lanthanum carbide (LaC2) (#69) | PBEsol | incompressibility 102 GPa; vs experimental value: LaC2 (tetragonal CaC2-type, I4/mmm): bulk modulus = 76.3 GPa (300 K, synchrotron powder XRD in diamond anvil cell)